BaNd2PdO5 (P4/mbm): theory against experiment

Volume. Experiment gives 14.88 Å³/atom (diffraction). Calculations give 15.04 Å³/atom with r2SCAN and 14.87 Å³/atom with r²SCAN+rVV10.